Calculated properties

In experiments on Cu2O(SO4) (C2/m), a = 9.37, b = 6.319, c = 7.639 Å (on the paper's own axes). At the HSE06+D3 level, Cu2O(SO4) (C2/m) shows an a of 9.320 Å, a lattice constant b of 6.276 Å, a unit-cell parameter c of 7.580 Å and a β of 122.08 deg.
As measured, HfV2 (Fd-3m) has a = 7.4 Å (C15 Laves, 298 K). According to DFT (PBEsol), C15 HfV$_2$ (Fd$\bar{3}$m, #227) has an a of 7.218 Å.
Measurements on Cu3CdTi4O12 (Im-3) find a volume of 10.09 Å³/atom (diffraction). At the PBE0 level, Cu$_3$CdTi$_4$O$_{12}$ (Im$\bar{3}$, #204) shows an atomic volume of 10.0 Å³/atom.
Measurements on CsTmCdTe3 (Cmcm) find a volume of 36.54 Å³/atom (293 K, diffraction). According to LAK, CsTmCdTe3 (Cmcm) has an atomic volume of 39.2 Å³/atom.